DFT (PBEsol) run on tetragonal lithium indium oxide, -2% strain applied along the [001] axis (remark: without LO-TO splitting) finished: maximum zone-center phonon frequency (no LO-TO splitting) = 528 1/cm
DFT (PBEsol) run on Au10CdSn (C2), +1.5% biaxial strain in the (001) plane, other dimensions held finished: average DOS within approximately ±0.4 eV of the Fermi level = 0.290 states/eV per atom, strain energy = 7.030 meV atom⁻¹, half-trace of the in-plane stress tensor (compression negative) = 4.231 GPa
rev-vdW-DF2 run on CrNbSe4 (#187) (remark: doubtful) finished: density = 6.277 g/cm3, ⟨dNN⟩ = 2.523 Å, cell parameter a = 3.333 Å, unit-cell parameter c = 12.67 Å, average distance from the Cr site to its 6 nearest neighbors = 2.460 Å
Tersoff (force field) run on low cristobalite (silica), uniaxially strained by -1.5% along [001], zero transverse strain finished: strain energy = 0.620 meV atom⁻¹, uniaxial normal stress (compression negative) = -0.871 GPa
SevenNet-0 (machine-learned potential) run on SrSc2HfO6 (#123) finished: softest optical mode frequency at q = 0 (negative if unstable) = -282.0 1/cm
PET-OMat-S (machine-learned potential) run on LiCl (P63mc), -0.8% uniaxial strain along [0001] finished: volume = 20.8 Å^3/atom [experimental value: unstrained LiCl (Fm-3m): volume 17.00 Å³/atom (diffraction)]
MACE-MPA-0 (machine-learned potential) run on GeMoCSn (R3m) (remark: doubtful: it includes the strain energy of another functional's geometry) finished: ΔHf = 0.44 eV per atom
vdW-DF-cx run on Li2PbNBi (#99) finished: average DOS within approximately ±0.2 eV of the Fermi level = 0.119 states/eV per atom
PET-OMat-S (machine-learned potential) run on Co3Ag (#187) (remark: without LO-TO splitting) finished: maximum zone-center phonon frequency (no LO-TO splitting) = 279 1/cm
DFT (PBEsol) run on 2H-silicon carbide finished: K0 = 222 GPa [experimental value: SiC (phase not stated): bulk modulus 226.5 GPa (ceramic, hot-pressed with AlN sintering aid, ultrasonic)]
DFT (PBEsol) run on Sc3In2GaN6 (P3m1) finished: ΔHf = -1.00 eV per atom
rigid-ion Morse (force field) run on ilmenite-type MnGeO3 (R-3), -1.2% uniaxial strain along [0001] finished: volume = 10.5 Å^3/atom [experimental value: unstrained MnGeO3 (Pbca): volume 12.07 Å³/atom (diffraction)]
DFT (PBE) run on Co4Hf4Ge7 (#139), -0.5% isotropic strain within the (001) plane finished: lattice strain Δd/d0 of the (001) planes = 0.269 %
PBEsol0 run on WMoS4 (P-6m2), at 1.5 GPa finished: computed bandgap energy = 1.89 eV [experimental value: WMoS4 (alloy, P63/mmc) at ambient pressure: band gap 1.4 eV (photoluminescence at ambient conditions)]
SevenNet-0 (machine-learned potential) run on CoCl2 (cobalt chloride), atomically thin sheet, -1.5% uniaxial strain along the shortest lattice vector (remark: without LO-TO splitting) finished: maximum zone-center phonon frequency (no LO-TO splitting) = 224 1/cm
DFT (PBE) run on InGa2Bi3 (#119), +1% isotropic strain within the (001) plane finished: lattice strain Δd/d0 of the (001) planes = -1.098 %